Simulation summary

rhombohedral Hf₂N₃Zr₂ in R3m, no. 160, -2.25% biaxial strain in the (10-10) plane
functional: PBE
volume: 13.2 Å³ per atom

NiIr in Imma
functional: PBE
volume: 12.9 Å³ per atom

rhombohedral AgLiNb₂O₆ in R32, no. 155
functional: PBEsol
volume: 11.3 Å³ per atom

ZB InP
functional: vdW-DF-cx
volume: 26.2 Å³ per atom
observed: volume = 25.03 Å³/atom (diffraction)

cubic CoNiSi in F4̄3m, no. 216
functional: PBE
volume: 12.9 Å³ per atom

rock-salt LiCl in Fm-3m, at 1.5 GPa
functional: revPBE+D3(BJ)
volume: 15.1 Å³ per atom
observed: LiCl (Fm-3m) at ambient pressure: volume = 17.00 Å³/atom (diffraction)

SrPbTi2O6 in P4/mmm, -0.75% biaxial strain in the (001) plane
functional: PET-MAD-S 1.6 (machine-learned potential)
volume: 11.9 Å³ per atom

LiScS2 in P3m1
functional: SevenNet-l3i5 (machine-learned potential)
volume: 23.5 Å³ per atom

ZrMo2O8 in P-3m1, -0.75% biaxial strain in the (0001) plane
functional: PBE+D3(BJ)
volume: 16.2 Å³ per atom
observed: unstrained ZrMo2O8 (C2/c): volume = 13.00 Å³/atom (diffraction)

Ba2TiSnO6 in P4/mmm
functional: r2SCAN
volume: 13.5 Å³ per atom

monoclinic ordered Sn₀.₂₅Ge₀.₁₂₅Si₀.₆₂₅ in Cm, no. 8, +2% uniaxial strain along [100]
functional: PBEsol
volume: 23.8 Å³ per atom

tetragonal Na₂NbO₆Ta in P4/mmm, no. 123
functional: PBE
volume: 12.6 Å³ per atom